Computed values

r2SCAN+rVV10 run on In8SbAs7 in F-43m, cubic finished: mean atomic volume = 28.9 Å3/atom
r2SCAN+rVV10 run on Sb4Te3Se3 in R3m, rhombohedral finished: mean atomic volume = 30.0 Å3/atom
r2SCAN+U run on Sr2MnP3O11 in P2_1/c, monoclinic finished: mean atomic volume = 12.7 Å3/atom
r²SCAN run on elpasolite YNaRb2F6 finished: mean atomic volume = 17.2 Å3/atom [experiment: volume = 17.59 Å³/atom (diffraction)]
r2SCAN+rVV10 run on KNa2Mg2H7 (potassium sodium magnesium hydride) in I4/mmm, tetragonal finished: mean atomic volume = 12.4 Å3/atom
r²SCAN run on LiAsTeO6 in R3, rhombohedral finished: mean atomic volume = 9.9 Å3/atom
r2SCAN+rVV10 run on Sn2H3CPO3Cl2 in P-1 finished: mean atomic volume = 15.9 Å3/atom [experiment: volume = 16.33 Å³/atom (293 K, diffraction)]
r²SCAN run on Ta-Fe compound TaFe in R-3m, rhombohedral finished: mean atomic volume = 14.6 Å3/atom
HSE run on LiCoCrO4 (lithium cobalt chromium oxide) in Imma, orthorhombic finished: mean atomic volume = 9.3 Å3/atom
r²SCAN run on AlMg2SbN4 in Pmn2_1, orthorhombic finished: mean atomic volume = 12.5 Å3/atom
HSE run on In2GeSe in I-42d, tetragonal finished: mean atomic volume = 29.7 Å3/atom
r²SCAN run on Fe-Co-Al compound FeCo4Al in P3m1, trigonal finished: mean atomic volume = 11.4 Å3/atom
r²SCAN run on Mg2SiO4 in Fd-3m, cubic finished: mean atomic volume = 9.4 Å3/atom [experiment: volume = 9.36 Å³/atom (diffraction)]
r²SCAN run on TiTaSi (titanium tantalum silicide) in Fmmm, orthorhombic finished: mean atomic volume = 15.7 Å3/atom
r2SCAN+rVV10 run on AlZnSbTe in Pmn2_1, orthorhombic finished: mean atomic volume = 28.7 Å3/atom
GGA-PBEsol run on Co3Al2Si (cobalt aluminum silicide) in P4/mmm, tetragonal finished: mean atomic volume = 11.0 Å3/atom
r²SCAN run on L21 MnNi2Sb finished: mean atomic volume = 13.7 Å3/atom [experiment: volume = 13.50 Å³/atom (diffraction)]
r²SCAN run on FeCo2B in Pnma finished: mean atomic volume = 9.5 Å3/atom
r²SCAN run on Hf2Ti2C3 (hafnium titanium carbide) in C2/m, monoclinic finished: mean atomic volume = 13.0 Å3/atom
r²SCAN run on NaSr2 in P4/nmm finished: mean atomic volume = 50.2 Å3/atom
r²SCAN run on Ba2ScSbO6 in Fm-3m finished: mean atomic volume = 13.9 Å3/atom
r²SCAN run on SrMnN2 in P21/c finished: mean atomic volume = 14.4 Å3/atom
r2SCAN+rVV10 run on TiHoO3Cl in C2/m, monoclinic finished: mean atomic volume = 14.5 Å3/atom
r2SCAN+rVV10 run on wurtz-stannite CdAg2GeS4 finished: mean atomic volume = 22.6 Å3/atom